First-principles data

[HSEsol] YSb3S6 [Pmn21]: average volume per atom = 23.4 Å³ per atom
[HSE06] tetragonal LaMgBiO (lanthanum magnesium bismuth oxide) [P4/nmm]: average volume per atom = 23.6 Å³ per atom
[r2SCAN] cubic intermetallic Au4Al3 [Im-3m]: average volume per atom = 17.2 Å³ per atom
[r2SCAN] hexagonal V2MoN3 (vanadium molybdenum nitride) [P-6m2]: average volume per atom = 9.0 Å³ per atom
[r²SCAN+U] monoclinic Cu3Ta7O19 (copper tantalum oxide) [P2_1/m]: average volume per atom = 11.8 Å³ per atom
[r2SCAN] TlCuCdS2 [I-4m2]: average volume per atom = 22.4 Å³ per atom
[r²SCAN+rVV10] MgRhBi [P21/c]: average volume per atom = 20.3 Å³ per atom
[r2SCAN] hexagonal KF (potassium fluoride) [P6_3/mmc]: average volume per atom = 18.8 Å³ per atom [experiment: KF (Fm-3m): volume = 19.11 Å³/atom (diffraction)]
[r2SCAN] P-phase sodium metaniobate [Pbcm]: average volume per atom = 11.9 Å³ per atom [experiment: volume = 11.88 Å³/atom (diffraction)]
[r²SCAN+U] tetragonal SrCrF4 (strontium chromium fluoride) [I4/mcm]: average volume per atom = 14.7 Å³ per atom [experiment: volume = 14.64 Å³/atom (diffraction)]
[r²SCAN+U+rVV10] monoclinic Cl11PW4 [C2/m]: average volume per atom = 24.9 Å³ per atom
[r2SCAN] rhombohedral Ge2N9Ti6 [R-3m]: average volume per atom = 10.3 Å³ per atom